Pd3Zn (space group P63/mmc), neutral Pd-site vacancy (V_Pd), supercell size: 24 atoms
functional: DFT-PBE
remark: doubtful
mean density of states in a window of roughly ±0.4 eV centred on EF: 0.793 states/eV per atom

TaWMo2 (space group Fm-3m)
functional: DFT-PBE
mean density of states in a window of roughly ±0.4 eV centred on EF: 0.476 states/eV per atom

TlGaAl2 (space group P2/m)
functional: MS2
calculated band gap Eg: 0.00 eV

HfSiC2 (space group P63mc), (11-20) face, film 6.7 angstroms in thickness
functional: DFT-PBEsol
surface energy σ: 1.74 J/m²

Zr5Al2C3 (space group C2/m), Ti dopant on a Zr site (Ti_Zr) (site 3 of 3), substitution level 1/15
functional: DFT-PBEsol
substitution energy E_sub: 0.16 eV

monoclinic GaAlO3 (space group C2/m)
functional: HSE06@PBE
calculated band gap Eg: 5.16 eV
lab value: GaAlO3 (alloy, R-3c): band gap = 6.45 eV (film, XPS energy-loss onset)

ordered SnGe0.5Si1.5N4 (space group Pm)
functional: DFT (LDA)
volume: 12.4 Å3/atom

ordered Hf0.5Zr0.5O2 (space group I41/a), neutral O-site vacancy (V_O), 24-atom simulation cell, with respect to the elemental phases
functional: SevenNet-0 (machine-learned potential)
defect formation energy: 6.32 eV